DFT results

We ran DFT (r2SCAN) on CdPuO4 (C2/m) (remark: the magnetic order is undecided) and found that its largest atomic moment is 1.95 μB, its magnetisation is 0.31 T and its lead of parallel spins over the best other order is 0.0 meV per magnetic atom.
When Ni2HfGe (Cmcm) is calculated with DFT (r2SCAN), the formation energy is -0.58 eV/atom.
When rock-salt KCl (Fm-3m) is calculated with evGW0 from r²SCAN, the least direct gap by evGW0 is 8.90 eV. As measured, it has a band gap of 8.5 eV (rock-salt, approximate).
We ran DFT (r2SCAN) on LaPdSi$_3$ (I4mm) and found that its formation energy is -0.73 eV/atom.
When VNi$_2$Ir (P4/mmm) is calculated with DFT (r2SCAN), the formation energy is -0.33 eV/atom.
When TiNiSb (F-43m) is calculated with DFT (r2SCAN), the formation energy is -0.56 eV/atom.
When ZnAlAsS (R3m) is calculated with r²SCAN+rVV10, the hole mass in the lightest direction is 0.38 mₑ, the hole mass in the heaviest direction is 2.39 mₑ, the distance from the holes' edge to the other spin's is 0.00 eV and the holes' distance to the next band at their edge is 0.00 eV.
When InAsSe (C2/m) is calculated with r²SCAN+rVV10, the formation energy is -0.39 eV/atom.
When ScCu4In (F-43m) is calculated with RPBE (remark: −0.33 eV and −0.63 eV on other faces), the adsorption energy of H by RPBE is -0.55 eV.
We ran r²SCAN+rVV10 on a (10-13)-oriented surface of Bi$_2$In$_2$Se$_5$ (P-3m1) and found that its surface energy is 0.53 J/m2.
We ran DFT (r2SCAN) on the (001) surface of K2WO4 (I4/mmm) and found that its surface energy is 0.22 J/m2.
We ran r²SCAN+rVV10 on GdHCl2 (P63/mmc) and found that its formation energy is -2.08 eV/atom.
We ran DFT (r2SCAN) on Pr$_3$GaO$_6$ (Cmc2$_1$) and found that its bulk modulus is 133 GPa.
When K$_2$MnAs$_2$ (Ibam) is calculated with DFT (r2SCAN), the magnetic moment is 0.60 μB/atom.
When CaCoO$_3$ (Cmcm) is calculated with DFT (r2SCAN) (remark: the magnetic order is undecided), the largest atomic moment is 0.66 μB, the magnetisation is 0.24 T, the size of the spin polarisation at Fermi level is 100 % and the lead of parallel spins over the best other order is 3 meV per magnetic atom.
When CaIrSn2 (Cmcm) is calculated with DFT (r2SCAN), the volume is 22.2 Å³/atom.
When VOBr (Pmmn) is calculated with hybrid DFT (HSE06), the calculated least direct gap is 2.95 eV.
When La$_{10}$Sn$_4$O$_3$ (I4/mmm) is calculated with r²SCAN+rVV10, the magnetic moment is 0.00 μB/atom.
When ScAsTe (Pnma) is calculated with optB86b-vdW, the formation energy is -1.04 eV/atom.
When Cu$_3$Sn (P6$_3$/mmc) is calculated with r²SCAN, harmonic, the lowest optical phonon at Γ (negative if imaginary) by r2SCAN is 87 cm⁻¹, the highest phonon at Γ without the LO shift by r2SCAN is 221 cm⁻¹, the lowest phonon among the waves that double the cell (negative if imaginary) by r2SCAN is 44 cm⁻¹, the most imaginary phonon (negative, or 0 if there is none) by r2SCAN is 0 cm⁻¹, the top of the phonon spectrum by r2SCAN is 221 cm⁻¹ and the mean phonon frequency by r2SCAN is 133 cm⁻¹.
We ran DFT (r2SCAN) on Cs$_3$LaF$_6$ (P2$_1$/c) and found that its hole self-trapping energy is 1.80 eV and its depth of the self-trapped hole's level is 4.75 eV.
When LiMn$_6$Ge$_6$ (P6/mmm) is calculated with DFT (r2SCAN), the bulk modulus is 125 GPa.
When LiMgPO$_4$ (Pnma) is calculated with DFT (r2SCAN), the volume is 10.0 Å³/atom. In the lab, it shows a volume of 10.05 Å³/atom (diffraction).
When a (1 0 0)-oriented surface of Ba$_2$Bi$_2$O$_5$ (P2$_1$/c) is calculated with the study of adsorption in HSE06 (starting from r²SCAN's structures), the adsorption energy of NH3 by HSE06 is -0.37 eV.